{"formula": "B1 strontium monoxide", "case": "neutral O-site vacancy (VO), in the strontium-rich limit, using a cell of 32 atoms", "xc": "PBEsol", "E_f [eV]": 0.91}
{"formula": "monoclinic NiFe₃Sb₃As₅", "sg": "#6", "xc": "PET-OMat-S (machine-learned potential)", "Hill-averaged shear modulus GH [GPa]": 55.35, "Hill Young's modulus EH [GPa]": 139.9, "ω_max(Γ) of the simulation cell [cm-1]": 306.9, "E_mix (ref. Fe₃NiSb₈ and Fe₃NiAs₈, both P2/m) [meV/atom]": 47.18, "Poisson's ratio (Hill)": 0.264, "longitudinal sound speed in the polycrystalline material [km/s]": 4.758}
{"formula": "chalcopyrite copper indium selenide(110) surface", "sg": "#122", "case": "12.2 Å slab", "measured": "CuInSe2 (I-42d): ionisation energy 5.65 eV (single crystal, (011) face, photoelectron spectroscopy)", "xc": "PBEsol", "ionization potential [eV]": 5.00}
{"formula": "rhombohedral In₂PAs(112̄0) surface", "sg": "#160", "case": "10.6 Å slab", "xc": "r2SCAN+D4", "remark": "doubtful: it includes the strain energy of another functional's geometry", "γ_surf [J m⁻²]": 0.73}
{"formula": "cubic BiMg₃(111) surface", "sg": "#221", "case": "7.9 Å slab", "xc": "PBEsol", "work function [eV]": 3.69}
{"formula": "trigonal Cd₂SeTe(112̄0) surface", "sg": "#156", "case": "8.9 Å slab", "xc": "PBEsol", "conduction band minimum below the vacuum level [eV]": 4.07}
{"formula": "LiNbO3", "case": "(0001) film, about 9 Å thick", "xc": "PW91", "ionization potential [eV]": 6.81}
{"formula": "PbSi2Ge3", "sg": "Imm2", "case": "(010) surface, 18.4 Å film", "xc": "AM05", "work function [eV]": 4.59}
{"formula": "hexagonal WTaSe₄", "sg": "#187", "case": "P substitutional on Se (PSe) (next to 3 W), on 1 of 16 sublattice sites", "xc": "vdW-DF2", "remark": "doubtful", "electronic DOS in a window of about ±0.4 eV centered on the Fermi energy [states/eV per atom]": 0.479}
{"formula": "CrAlB3", "sg": "Cm", "case": "(010) surface, 7.3 Å film", "xc": "PBE", "remark": "doubtful", "work function [eV]": 4.34}
{"formula": "L10 ZnNi(110) surface", "sg": "#123", "case": "9.6 Å slab", "xc": "WC", "remark": "doubtful", "electronic DOS in a window of about ±0.2 eV centered on the Fermi energy [states/eV per atom]": 0.407}
{"formula": "hexagonal Mo₂SSe₃", "sg": "#187", "case": "I substitutional on Se (ISe) (site 1 of 3), with 16.7% iodine", "xc": "HSE06", "remark": "doubtful", "net μ_spin per cell [μ_B]": 0.040, "maximum spin magnetic moment on a single atom [μ_B]": 0.030}